Simulation summary

- CsCl-type ruthenium monosilicide (Pm3̄m), under uniaxial strain of -1.2% in the [111] direction: HSE06 calculated band-gap energy 0.00 eV; vs lab value: unstrained RuSi (P213): band gap 0.26 eV (electrical transport)
- In3Ni2 (Immm): LDA (remark: doubtful: it includes the strain energy of another functional's geometry) enthalpy of formation 0.02 eV atom⁻¹; vs lab value: In3Ni2 (P-3m1): formation enthalpy -103.6 kJ/mol (298.15 K, experimental value quoted from Schmid)
- MgCu₂SiS₄ (I4̄2m): LDA bulk elastic modulus 89 GPa
- Pb7S3Se4 (R3m): PET-OMAD-S (machine-learned potential) enthalpy of formation -0.54 eV atom⁻¹
- In₃GaSe₂S₂ (R3m): PET-OMat-S+D3(BJ) (machine-learned potential) cell volume per atom 26.5 A^3/atom
- Ti₃InN (Pm3̄m), +1% isotropic strain within the (001) plane: PBEsol cell volume per atom 14.4 A^3/atom
- PtCl₃I (C2/m), -2.4% isotropic strain within the (001) plane: LC-ωPBE+SOC calculated minimum direct band gap 6.153 eV
- Mg₃Zn₂O₅ (C2/m), -0.75% isotropic strain within the (010) plane: PBEsol (remark: without LO-TO splitting) highest optical phonon frequency at Γ 556 cm⁻¹
- Fr₂TlInCl₆ (Fm3̄m): r2SCAN enthalpy of formation -1.76 eV atom⁻¹
- Ag₄Ta₂AsPO₁₂ (P1): SevenNet-l3i5 (machine-learned potential) bulk elastic modulus 55 GPa
- BeZn₂Se₂Te (P3m1): PBEsol cell volume per atom 22.3 A^3/atom
- Ba₃Lu₄O₉ (R32): SCAN0 calculated minimum direct band gap 5.666 eV; vs lab value: Ba3Lu4O9 (R3): band gap 5.64 eV (powder, diffuse reflectance)
- boron monosulfide (Fmm2): HSE06+D3 calculated band-gap energy 2.93 eV; vs lab value: BS (rhombohedral (r-BS), R-3m): optical gap 3.1 eV (powder, absorption onset at 400 nm, p-type, UV-vis absorption)
- CaF2-type chromium dioxide: SCAN+rVV10 max. atomic spin moment m_s 2.232 Bohr magnetons
- KYS₂ (R3̄m): PBEsol cell volume per atom 25.0 A^3/atom; vs lab value: volume 25.54 Å³/atom (293 K, diffraction)
- ScHfZnIn (P4mm): WC calculated band-gap energy 0.00 eV